First-principles data

hexagonal TiFe6Ge4Si2 (P6/mmm, No. 191) was studied in DFT (PBEsol) (remark: doubtful), where its density of states within about 0.4 eV of the Fermi level equals 0.935 states/eV per atom and its largest spin moment on one atom equals 1.407 μB.

Within PET-OMat-S (machine-learned potential), cubic PtAg3 (Pm-3m, No. 221) is found to have an energy of formation of 0.0 eV per atom.

YRhC (P42/mmc) was studied in DFT-LDA (remark: doubtful: it includes the strain energy of another functional's geometry), where its energy of formation equals -0.4 eV per atom.

YHf3N4 (P63/mmc) was studied in PET-OMAD-S (machine-learned potential), where its shear modulus (Hill average) equals 149.7 GPa, its Young's modulus (Hill average) equals 368.8 GPa, its elastic constant C11 equals 417.7 GPa, its elastic constant C12 equals 124.1 GPa, its elastic constant C13 equals 144.4 GPa and its elastic constant C33 equals 398.0 GPa.

Within r2SCAN meta-GGA, rhombohedral ScInGaTiO6 (R3, No. 146) is found to have a net moment of 0.1 μB per atom.

MgGeZnSe3 (P3m1) (at 1.5 GPa) was studied in SCAN+rVV10 (remark: doubtful: the gap is so narrow that the bands may be crossed or inverted), where its calculated band gap equals 0.1 eV.

MgCd2ZnTe4 (P-42m) was studied in DFT (PBEsol), where its elastic constant C13 equals 35.79 GPa, its elastic constant C33 equals 53.30 GPa, its elastic constant C44 equals 21.49 GPa, its Poisson's ratio (Hill average) equals 0.338, its longitudinal speed of sound in a polycrystal equals 3.438 km/s and its transverse speed of sound in a polycrystal equals 1.702 km/s.

orthorhombic BaNiGe2 (Cmcm, No. 63) was studied in SOGGA, where its density of states within about 0.2 eV of the Fermi level equals 0.640 states/eV per atom.

Within HSE06+D3, COS (R3m) (at 1 GPa) (remark: without LO-TO splitting) is found to have a top optical phonon of 2098 cm⁻¹. In experiments on COS (R3m), the highest zone-centre phonon is 2004 cm⁻¹ (film, 65 K, infrared transmission at normal incidence).

Within MACE-MPA-0 (machine-learned potential), Ba2LuWO6 (P4/mmm) is found to have a bulk modulus of 128 GPa.

cubic magnesium dioxide was studied in HSE06 hybrid DFT, where its volume equals 9 Å³ per atom.

Sr2SbI (R-3m) was studied in r2SCAN meta-GGA, where its energy of formation equals -1.6 eV per atom.

Within DFT (PBEsol), tetragonal FeZn2 (I4/mmm, No. 139) (spins up-up-down) is found to have a density of states within about 0.4 eV of the Fermi level of 0.676 states/eV per atom, a spin polarisation near the Fermi level of -12.05 %, a largest spin moment on one atom of 2.274 μB and an energy relative to the parallel start of 186.5 meV per Fe atom.

rorisite (CaFCl) (-1.2% biaxial strain in the (001) plane) was studied in GW (G0W0 from LDA), where its calculated smallest direct gap equals 8.925 eV.

Within DFT (PBEsol), cubic FeIrPtGa (F-43m, No. 216) is found to have a net moment of 0.9 μB per atom.

Hf2Ta2S5Se3 (P3m1) (at 1.5 GPa) was studied in HSE06+D3(BJ), where its density of states within about 0.4 eV of the Fermi level equals 0.260 states/eV per atom.

Within PET-OMat-S (machine-learned potential), tetragonal ordered AlAs0.25Sb0.75 (I-42m, No. 121) is found to have a volume of 28 Å³ per atom.

Within DFT (PBEsol), orthorhombic Li3NpS4 (Fmmm, No. 69) is found to have a density of states within about 0.4 eV of the Fermi level of 0.574 states/eV per atom, a spin polarisation near the Fermi level of 99.75 % and a largest spin moment on one atom of 2.184 μB.

Na2InGaS4 (Amm2) was studied in LAK, where its mean electron mass equals 0.26 electron masses.

orthorhombic Co6RhNi (Pmm2, No. 25) was studied in DFT-LDA, where its density of states within about 0.2 eV of the Fermi level equals 1.084 states/eV per atom, its spin polarisation near the Fermi level equals -38.85 % and its largest spin moment on one atom equals 1.652 μB.

Within DFT (PBEsol), monoclinic KGeVCl6 (C2, No. 5) (spins up-down-up-down) is found to have a net moment of 0.0 μB per atom.

Within DD-RSH-CAM, AlGa3P4 (P3m1) is found to have a calculated smallest direct gap of 2.365 eV.

Within DFT (PBEsol), tetragonal AuBi (I4/m, No. 87) is found to have a density of states within about 0.2 eV of the Fermi level of 0.416 states/eV per atom.

Within MACE-MPA-0+D3(BJ) (machine-learned potential), monoclinic Hf3PtS2Se6 (P2/m, No. 10) is found to have a volume of 23 Å³ per atom.